DFT results

Task: estimate the PBEsol result for cubic Cu3NbS4 in #215 (on the lattice of Cu3VS4).
Answer: calculated Eg 1.6 eV

Task: estimate the PBE+U result for hexagonal Mn3HgOF6 in #186.
Answer: atomic volume 13 Å3/atom

Task: estimate the rev-vdW-DF2 result for trigonal GeSc4Te7 in #164.
Answer: effective mass of electrons 0.61 m_0

Q: What does GFN1-xTB (tight binding) give for orthorhombic BP in #42 (remark: without LO-TO splitting)?
A: The highest-frequency Γ mode without LO–TO splitting is 917 cm⁻¹.
In experiments on BP (zinc blende, F-43m), the highest zone-centre phonon is 794 cm⁻¹ (300 K, Raman scattering).

Q: What does r2SCAN give for tetragonal BaSrNb2O6 in #123 (at 10 GPa)?
A: The a is 4.004 Å, the c-axis length is 8.004 Å, the crystal density is 6.556 g/cm³ and the avg. NN distance rNN is 2.158 Å.

Q: What does LAK give for orthorhombic Pb2FeNbO6 in #25 (spins alternating (001) planes)?
A: The magnetic moment is 0.0 μB per atom.

Q: What does PBEsol give for triclinic TiSn2HfO8 in #2?
A: The enthalpy of formation is -2.5 eV/atom.

Task: estimate the PET-OMat-S+D3(BJ) (machine-learned potential) result for rhombohedral BiSbSeTe2 in #160 (remark: without LO-TO splitting).
Answer: highest-frequency Γ mode without LO–TO splitting 171 cm⁻¹